{"compound": "cubic KBiNb2O6", "space_group": "#225", "method": "PBE", "volume [Å³ per atom]": 13.3}
{"compound": "rhombohedral In4Al3P3As4", "space_group": "#160", "system": "+1% biaxial strain in the (0001) plane", "method": "PBE", "volume [Å³ per atom]": 26.1}
{"compound": "trigonal NbMoS3Se", "space_group": "#156", "method": "GFN1-xTB (tight binding)", "volume [Å³ per atom]": 17.3}
{"compound": "C15 YAl2", "system": "+1% biaxial strain in the (001) plane", "method": "PBE", "volume [Å³ per atom]": 20.7}
{"compound": "HfSnS2Se2", "space_group": "Cm", "system": "+1.6% biaxial strain in the (001) plane", "method": "optB88-vdW", "volume [Å³ per atom]": 26.3}
{"compound": "gamma-Si3N4", "system": "at 20 GPa", "method": "GFN1-xTB (tight binding)", "volume [Å³ per atom]": 8.4, "measured": "Si3N4 (P63/m) at ambient pressure: volume 10.39 Å³/atom (200 K, diffraction)"}
{"compound": "rhombohedral ordered Cd0.5Zn0.5Te", "space_group": "#160", "method": "LDA", "volume [Å³ per atom]": 30.0}
{"compound": "tetragonal NaYGe2O6", "space_group": "#123", "system": "at 4 GPa", "method": "PBEsol", "volume [Å³ per atom]": 10.2}
{"compound": "WMoSe4", "space_group": "P-3m1", "system": "+0.5% biaxial strain in the (0001) plane", "method": "PBE+D3(BJ)", "volume [Å³ per atom]": 19.9}
{"compound": "hexagonal Mg3Au", "space_group": "#194", "system": "+1.6% biaxial strain in the (0001) plane", "method": "SevenNet-l3i5 (machine-learned potential)", "volume [Å³ per atom]": 20.9, "measured": "unstrained Mg3Au (P63/mmc): volume 19.72 Å³/atom (diffraction)"}
{"compound": "LaNiIn2", "space_group": "Cmmm", "method": "MACE-MPA-0 (machine-learned potential)", "volume [Å³ per atom]": 24.2}
{"compound": "cubic ordered Sc0.25Al0.75N", "space_group": "#221", "method": "PBEsol", "volume [Å³ per atom]": 9.2}
{"compound": "monoclinic AuScO3", "space_group": "#15", "method": "SevenNet-0 (machine-learned potential)", "volume [Å³ per atom]": 13.3}
{"compound": "trigonal Mg4GeSiO8", "space_group": "#156", "system": "+1.6% uniaxial strain along [0001]", "method": "rigid-ion Morse (force field)", "volume [Å³ per atom]": 11.2}
{"compound": "rhombohedral V2CO", "space_group": "#166", "method": "LDA", "volume [Å³ per atom]": 8.8}
{"compound": "tetragonal ordered Zr0.5Ti0.5O2", "space_group": "#115", "method": "SevenNet-0 (machine-learned potential)", "volume [Å³ per atom]": 10.9}